Simulation summary

Zr2CSb (P63/mmc) by GGA-PBEsol → bulk resistivity at room temperature 22.2 uOhm cm
GeC2O4 (C2/c) by HLE17 (remark: doubtful) → directionally averaged hole effective mass (harmonic mean) 2.315 m_e
CdAu2GeS2Se2 (C2) by GGA-PBEsol → K_0 19 GPa
PbBi2S4 (R-3m) by r2SCAN+rVV10 → cell parameter a 4.061 angstrom, unit-cell edge length c 38.43 angstrom, crystal density 6.838 g/cm³, mean nearest-neighbour (NN) spacing 2.821 angstrom; vs observed: PbBi2S4 (galenabismuthite, Pnma): density 7.04 g/cm³ (298 K, specific gravity)
GaO (Immm), at 8 GPa by PET-OMAD-S (machine-learned potential) → average lattice thermal conductivity at 300 K 15.90 W/(m K), isotopically pure lattice thermal conductivity κ_pure at 300 K, averaged over x, y and z 16.04 W/(m K)
AlPt2In (Cmcm), on the lattice of MgPt2In by r²SCAN → mean nearest-neighbour (NN) spacing 2.695 angstrom, average distance from the Al site to its 12 nearest neighbors 2.885 angstrom
WZ gallium arsenide by HSE → calculated E_g^dir 1.283 eV; vs observed: GaAs (zincblende, F-43m): band gap 1.43 eV
silver orthotellurate (R-3) by GGA-PBEsol (remark: without LO-TO splitting) → highest phonon wavenumber at q = 0 (without LO–TO splitting) 592 cm⁻¹
GaAlPSb (Pmc21) by PET-MAD-S 1.6 (machine-learned potential) → atomic volume 24.5 Å³ per atom
HfCuGeSi (P4/nmm) by MS-B86bl → ΔE_f -0.45 eV per atom
ThCdNAs (R-3m), -1.5% strain applied along the [11-20] axis by r²SCAN → atomic volume 20.8 Å³ per atom
MgNiP (P-6m2) by SevenNet-l3i5 (machine-learned potential) → frequency of the lowest Γ-point optical mode (negative values denote imaginary frequencies) 165.1 cm⁻¹
Ti2Nb2N3 (I4/mmm) by r²SCAN → bulk resistivity at room temperature 33.7 uOhm cm
aluminum antimonate (Cmcm) by evGW0@r2SCAN → calculated E_g^dir 4.021 eV
Sr2ZnGa3 (Pmm2) by r²SCAN → λ_ep 0.482, electron mean free path λ (300 K) 5.115 nm
CaNiAgSi2 (I-4m2) by HSE12s (remark: without LO-TO splitting) → highest phonon wavenumber at q = 0 (without LO–TO splitting) 389 cm⁻¹
Rb2Sb2STe2Se (P1) by TASK → calculated bandgap 2.00 eV
Pb3S2BrCl (Cm) by LDA (remark: doubtful: it includes the strain energy of another functional's geometry) → ΔE_f -0.84 eV per atom
rock-salt strontium oxide, ε_biax = +0.8% in the (001) plane by r²SCAN → crystal density 4.952 g/cm³, mean nearest-neighbour (NN) spacing 2.569 angstrom, minimum first-shell distance around O 2.569 angstrom, longest O–neighbour distance in the first coordination sphere 2.601 angstrom, perpendicular strain ε_⊥ along the (001) normal -0.420 %; vs observed: unstrained SrO (Fm-3m): density 5.04 g/cm³
Cu3NbS3Se (R3m) by revPBE0 → calculated bandgap 3.21 eV
CaAuCu (Imm2) by r²SCAN → crystal density 8.237 g/cm³, mean nearest-neighbour (NN) spacing 2.742 angstrom, cell parameter a 4.422 angstrom, cell parameter along the b axis 7.208 angstrom, unit-cell edge length c 7.605 angstrom, average distance from the Cu site to its 10 nearest neighbors 2.941 angstrom
Rb2In2PbSn (P4mm) by MACE-MPA-0 (machine-learned potential) → atomic volume 38.2 Å³ per atom
Sc2Se (P6_3/mmc) by r2SCAN+rVV10 → near-Fermi-level density of states (DOS, window half-width ≈ 0.2 eV) 1.728 states/eV per atom
wolframite-type MgWO4 (P2/c) by DD-RSH-CAM → calculated E_g^dir 6.015 eV; vs observed: optical gap 4.17 eV (at an unstated temperature, by ultraviolet–visible spectroscopy, on a sample made by solid-state reaction)